With rigid-ion Morse (force field), we obtain for Ruddlesden-Popper Sr2TiO4 (space group I4/mmm) an average volume per atom of 13.8 Å³ per atom. Experimentally, it has a volume of 13.58 Å³/atom (diffraction).
With DD-r²SCANH, we obtain for Ag1 O2 Y1 (space group P63/mmc) a computed electronic band gap of 3.35 eV.
With hybrid DFT (HSE06), we obtain for As2 Ca1 La1 Ni2 (space group P-3m1) a density of states within about 0.2 eV of the Fermi energy of 0.222 states/eV per atom.
Calculations on As1 Pd1 Sc1 (space group F-43m) with mBEEF yield a formation energy of -1.17 eV atom⁻¹.
With hybrid DFT (HSE06), we obtain for chalcopyrite CdGeAs2 (at 2 GPa) an average volume per atom of 24.6 Å³ per atom.
Calculations on Br1 Ge1 I1 (space group C2/m) with hybrid DFT (HSE06) yield a computed electronic band gap of 2.73 eV.
With PET-OMAD-S (machine-learned potential), we obtain for Ge1 Pb1 Si4 (space group P3m1) a bulk modulus B of 66 GPa.
Calculations on BaSiN2 (space group I-42d) with DFT (r2SCAN) yield a lowest optical-branch frequency at the BZ center (negative for an imaginary mode) of 82.90 cm-1.
Calculations on Ag1 Cu2 Sn1 (space group P4mm) with WC yield a density of states within about 0.2 eV of the Fermi energy of 0.276 states/eV per atom and a mean Fermi velocity ⟨vF⟩ of 9.244 10⁵ m/s.
With DFT (r2SCAN), we obtain for F1 Li1 O4 S1 Zn1 (space group C2/c) an average volume per atom of 11.0 Å³ per atom.
Calculations on ordered Ca2NCl0.5I0.5 (space group R-3m) with GAM yield a static dielectric constant of 16.9.
Calculations on RbPbTlBr6 (space group P312) (+1.5% biaxial strain in the (11-20) plane) with DFT (r2SCAN) yield an average high-frequency dielectric constant of 3.383 and a long-wavelength index of refraction (isotropic average) of 1.839.
Calculations on Ba1 H1 N1 (space group I4mm) with PBEsol+D3(BJ) (remark: doubtful) yield an electron effective mass m* of 0.31 mₑ.
With B3PW91, we obtain for ordered Sc0.5Al0.5N (space group C2/m) (-1% uniaxial strain along [100]) a computed min. direct gap of 3.267 eV.
With DFT-PBEsol, we obtain for TaIrSi (space group F-43m) a Poisson's ratio (Hill) of 0.328, a longitudinal sound speed in the polycrystalline material of 5.169 km s⁻¹, a polycrystalline shear wave velocity of 2.616 km s⁻¹ and a Debye characteristic temperature from elastic data of 339.1 K.
With hybrid DFT (HSE06), we obtain for BaCaAg4Si4 (space group Cmmm) a lowest optical-branch frequency at the BZ center (negative for an imaginary mode) of 72.23 cm-1.